At the r²SCAN level, La2Si2As2P3H [P2_1] shows a volume of 21.3 Å³ per atom.
According to PBEsol, NbAl5 [R32] has a volume of 16.1 Å³ per atom.
At the r²SCAN level, alumina (Al2O3) [C2/m] shows a volume of 10.8 Å³ per atom. Experiment gives Al2O3 (R-3c) a volume of 8.47 Å³/atom (diffraction).
According to r²SCAN, Na2Sr2N [P-3m1] has a volume of 33.3 Å³ per atom.
According to r2SCAN+U, Ni3GeO5 [C2/m] has a volume of 10.0 Å³ per atom.
According to r²SCAN, YBiGaSbO7 [Imma] has a volume of 12.4 Å³ per atom.
At the r²SCAN level, K2CuAl3Te6 [C2/c] shows a volume of 33.1 Å³ per atom.
According to HSE06, Ca2AuP [P2_1/m] has a volume of 23.8 Å³ per atom.
According to r2SCAN+rVV10, Zr6PbTe [Pm-3] has a volume of 22.2 Å³ per atom.
At the r2SCAN+rVV10 level, Pd4Au6Po4Te7 [C2/m] shows a volume of 24.1 Å³ per atom.
According to r2SCAN+U, CoTiNb2O8 [C2] has a volume of 11.2 Å³ per atom.
At the r²SCAN level, ThIrSb [Pnma] shows a volume of 22.9 Å³ per atom.